Simulation summary

## hexagonal cadmium telluride(101̄0) surface, film thickness 7.9 Å
r2SCAN results
E_surf: 0.23 J/m^2

## Ru5Rh (Cm), (010) surface, 8.1 Å film
vdW-DF2 results
remark: doubtful: it includes the strain energy of another functional's geometry
E_surf: 2.62 J/m^2

## Ag₄Ca₃Sr (Pmm2, no. 25), substitutional Pb impurity at the Ag site (Pb_Ag) (next to 2 Ag, 6 Ca and 1 Sr), 1/16 substitution
AM05 results
density of states N(E) averaged over approximately E_F ± 0.4 eV: 0.548 states/eV per atom

## Cs₃Hg₄Rb (P1, no. 1)
PET-MAD-S 1.6 (machine-learned potential) results
compression modulus: 8 GPa

## Mo₆Nb(101̄0) surface (R3̄, no. 148), film thickness 6.8 Å
r2SCAN results
average distance from each atom to its closest neighbor: 2.620 angstrom
distance between the top and bottom atomic planes of the slab: 5.818 angstrom
shortest nearest-neighbor distance: 2.533 angstrom

## alpha-Ga4GeO8 (C2/m), Cd substituting for Ga (6-fold site), 1 in 8
r2SCAN results
net magnetic moment of the simulation cell (spin only): 1 μB
largest on-site spin moment: 0.234 μB

## AcNaPb₂S₄(100) surface (I4/mmm, no. 139), film thickness 8.9 Å
HSEsol results
calculated band-gap energy: 1.70 eV

## S₃Sn₂Te (P3m1, no. 156), neutral S vacancy (V_S) (site 4 of 6), cell size N_atoms = 48
r2SCAN+D3(BJ) results
average nearest-neighbor outward relaxation at the defect site: 0.038 angstrom
largest host-atom relaxation distance: 0.654 angstrom

## NiSi₂Zr₂ (C2/m, no. 12), substitutional Sb impurity at the Si site (Sb_Si) (4-fold site), 1/12 substitution
PBEsol results
substitution energy: 1.23 eV

## GaOSc₃ (P6₃/mmc, no. 194)
LDA results
remark: doubtful: it includes the strain energy of another functional's geometry
E_f: -1.73 eV atom⁻¹

## CoIn₆Ni (Pmn2₁, no. 31)
PBEsol results
E_f: -0.08 eV atom⁻¹

## AsGa₄P₃ (P222₁, no. 17), neutral Ga vacancy (V_Ga) (next to 1 As and 3 P), cell size N_atoms = 32
r2SCAN results
average nearest-neighbor outward relaxation at the defect site: -0.064 angstrom
largest host-atom relaxation distance: 0.185 angstrom

## Pb₃SeSnTe₃ (P4mm, no. 99), substitutional Bi impurity at the Te site (Bi_Te) (next to 6 Pb), 1/12 substitution
r2SCAN results
a-axis length: 4.524 angstrom
unit cell dimension c: 13.05 angstrom
average distance from the dopant site to its 6 nearest neighbors: 3.203 angstrom
volume change per atom: 0.001 %

## In₂NZr₄(110) surface (I4₁/amd, no. 141), film thickness 7.8 Å
PBEsol results
E_surf: 1.96 J/m^2

## wolframite-type MgWO4 (P2/c), (001) surface, 7.4 Å film
PBE0@PBE results
calculated direct gap E_g,dir: 5.435 eV
experiment: MgWO4 (P2/c): optical gap 4.17 eV (at an unstated temperature, by ultraviolet–visible spectroscopy, on a sample made by solid-state reaction)

## CdMgSSe(010) surface (Cm, no. 8), film thickness 4.2 Å
PET-OMAD-S (machine-learned potential) results
E_surf: 0.38 J/m^2

## AgMo₆(100) surface (Fmmm, no. 69), film thickness 7.8 Å
optPBE-vdW results
workfunction: 4.25 eV

## beta-NaFeO2-type magnesium silicon nitride, substitutional Co impurity at the Si site (Co_Si), 1/8 substitution
r2SCAN+rVV10 results
net magnetic moment of the simulation cell (spin only): 5 μB
largest on-site spin moment: 2.923 μB

## Bi₂CaNbO₈(010) surface (Cmmm, no. 65), film thickness 10.7 Å
HSE12 results
calculated band-gap energy: 0.00 eV

## nickel germanide (NiGe) (P4/nmm, no. 129), (001)-oriented surface, film thickness 19.2 Å
HSEsol+SOC results
calculated band-gap energy: 0.00 eV

## Ru₃Si₂V (P4/mmm, no. 123), neutral Ru vacancy (Vac_Ru) (14-fold site), 24-atom cell, chemical potentials of the pure elements
r2SCAN results
E_form: 2.27 eV

## ferberite (iron tungstate), (001)-oriented surface, film thickness 7.4 Å
BEEF-vdW results
magnetic moment: 0.67 μB per atom

## Al₅CuTa₂ (P4/mmm, no. 123), neutral Ta vacancy (V_Ta) (next to 12 Al), 32-atom cell, chemical potentials of the pure elements
r2SCAN+SOC results
E_form: 1.17 eV

## Al₈Cr₄La (C2/m, no. 12)
PBEsol results
density of states N(E) averaged over approximately E_F ± 0.4 eV: 0.788 states/eV per atom
spin polarization ratio near the Fermi energy: -6.23 %
largest on-site spin moment: 0.602 μB

## V3Mo2Rh (P4/mmm), (110) surface, 6.4 Å film
r2SCAN results
E_surf: 2.79 J/m^2

## Sc2Zn3Al (P63/mmc), neutral Zn vacancy, 36-atom cell, from the pure elements
LDA results
remark: doubtful: it includes the strain energy of another functional's geometry
E_form: 1.84 eV

## AgAs₂AuCa₂(112̄0) surface (P6̄m2, no. 187), film thickness 8.8 Å
HSE12s results
remark: doubtful: this k-mesh is coarse for a metal
electron affinity χ: 3.32 eV

## Sc3P2Bi (P63/mmc), Ti substituting for Sc (3-fold site), 1 in 18
r2SCAN results
density of states N(E) averaged over approximately E_F ± 0.4 eV: 0.390 states/eV per atom

## O₈Ti₂VW (Cmmm, no. 65)
MACE-MPA-0 (machine-learned potential) results
remark: not the ground state; without LO-TO splitting
highest optical phonon frequency at Γ: 718 cm^-1

## YTiNbIr2 (I-4m2)
r2SCAN results
density of states N(E) averaged over approximately E_F ± 0.4 eV: 0.639 states/eV per atom

## ZrIrCuAl (F-43m)
PBEsol results
min. optical phonon freq. at Γ (imag. as negative): 95.10 cm^-1

## rubidium difluoroiodate (RbIO₂F₂) (Pca2₁, no. 29), (100)-oriented surface, film thickness 12.7 Å
GAM results
remark: doubtful: it includes the strain energy of another functional's geometry
E_surf: 0.22 J/m^2